chiolite (Na₅Al₃F₁₄); LAK; average volume per atom 11.2 A^3/atom; vs expt.: volume 11.63 Å³/atom (diffraction)
rock-salt RbF (space group Fm3̄m); revTPSS; bulk modulus 24 GPa; vs expt.: bulk modulus 26.2 GPa